| Crystal | Symmetry | System | Theory | Remark | Result | experiment |
|---|---|---|---|---|---|---|
| Pt₃Al | Pm-3m | (110)-plane biaxial strain: -0.8% | r²SCAN | - | atomic volume 15 Å3/atom | - |
| RbC2N2Br | C2/m | -1.5% biaxial strain in the (001) plane | WC | - | E_strain 0.575 meV/atom; ⟨σ_∥⟩ (tension positive) -0.136 GPa | - |
| LiCuS | F-43m | - | PET-OMat-S (machine-learned potential) | - | bulk modulus B 75 GPa | - |
| Tl₃AsO₄ | P6₃ | - | GAM | - | calculated minimum direct band gap 2.612 eV | - |
| Cs₂AgRhF₆ | Fm-3m | - | r²SCAN | - | formation energy -2.3 eV atom⁻¹ | - |
| IrAgCu6 | P4/mmm | - | WC | - | density of electronic states g(E) within roughly 0.2 eV on either side of the Fermi level 0.514 states/eV per atom | - |
| Sr₅CaAg₄Li₂ | C2/m | - | PET-OMat-S (machine-learned potential) | without LO-TO splitting | highest optical phonon frequency at Γ 259 1/cm | - |
| Cs4HCl2Br | P2/m | - | PBEsol | - | θ_D from the mean sound velocity 128.8 K | - |
| SiO₂ | Ima2 | - | r²SCAN | without LO-TO splitting | highest optical phonon frequency at Γ 1233 1/cm | SiO2 (P42/mnm): highest zone-centre phonon = 966.2 cm⁻¹ (Raman) |
| MgHg₄STe₄ | I-4m2 | under an applied pressure of 6 GPa | HSE06 | - | atomic volume 30 Å3/atom | - |
| Ti₂MoAl | Fm-3m | - | AM05 | - | atomic volume 16 Å3/atom | - |
| Hf₃TiN | Pm-3m | - | PBEsol | - | Poisson's ratio (Hill) 0.254; v_L (polycrystal) 4.972 km/s; v_t (polycrystal) 2.856 km/s; θ_D from the mean sound velocity 366.7 K | - |